Calculated properties

SrCaHfSnO6 (space group F-43m) | HSE06@PBE | computed band gap 5.62 eV
rhombohedral ordered Cd0.5Zn0.5Te (space group R3m), -1.5% (0001) biaxial strain | HSE06@PBE | computed band gap 1.71 eV
trigonal sodium silver chloride NaAgCl2 (space group P-3m1), -1.5% (0001) biaxial strain | GLLB-SC (remark: doubtful) | hole conductivity effective mass (directional harmonic mean) 1.365 m₀
SnSi5C6 (space group C2), at 10 GPa | GFN1-xTB (tight binding) | V/N 11.0 Å3/atom
cubic cesium thallium nickel fluoride Cs2TlNiF6 (space group Fm-3m) | RPBE | V/N 19.9 Å3/atom
rock-salt SnTe, +1.5% (0001) biaxial strain | DFT (PBEsol) | lattice parameter a 6.321 angstrom | calculated density 6.482 g cm⁻³ | average nearest-neighbor distance 3.160 angstrom | shortest bond length from Te to its first coordination sphere 3.160 angstrom | distance from tellurium to the furthest atom in its first coordination sphere 3.161 angstrom | strain perpendicular to the (0001) plane -1.525 %; vs observed: unstrained SnTe (Fm-3m): a = 6.31 Å (single crystal, single-crystal X-ray diffraction); unstrained SnTe (rock salt, Fm-3m): density 6383 kg/m³ (300 K)
MgAl2O4 spinel (space group Fd-3m), -1.5% biaxial strain in the (001) plane, other dimensions held | DFT (PBEsol) | computed band gap 5.50 eV
monoclinic cadmium zinc oxide CdZn5O6 (space group Cm), +2.4% (100) biaxial strain | PET-MAD-S 1.6 (machine-learned potential) | V/N 12.7 Å3/atom
trigonal ordered Mg0.25Cd0.75S0.5Te0.5 (space group P3m1) | DFT (PBE) (remark: doubtful: the gap is so narrow that the bands may be inverted) | electron effective mass m* 0.08 m₀
orthorhombic Cd3SeTe2 (space group Imm2) | PBEsol+D3(BJ) | electron effective mass m* 0.05 m₀
rhombohedral lanthanum scandium aluminum oxide La2ScAlO6 (space group R-3) | HSE06 hybrid DFT | computed band gap 6.19 eV
orthorhombic ordered LaNiGa1.5Al0.5 (space group Amm2), +1.5% (010) biaxial strain | MACE-MPA-0 (machine-learned potential) | V/N 20.7 Å3/atom
tetragonal HfO4Si (space group I41/amd), uniaxial strain ∥ [100]: +1.2% | DFT (PBEsol) (remark: doubtful) | electron effective mass m* 2.99 m₀
monoclinic LaO7ScSi2 (space group C2) | DFT (PBEsol) | electron effective mass m* 2.06 m₀
MgZnO2 (space group Cm) | DFT (PBEsol) | electron effective mass m* 0.26 m₀
ordered As2Se1.5S1.5, ultrathin sheet, +1% uniaxial strain along the shortest lattice vector | DFT (PBE) | strain energy E_s -0.088 meV atom⁻¹ | uniaxial membrane stress (negative in compression) 0.045 N/m